DFT results

DFT (LDA) gives Li2O (lithium oxide) (space group Pn-3m) a theoretical bandgap energy of 2.84 eV. Experiment gives Li2O (Fm-3m) a band gap of 8.0 eV.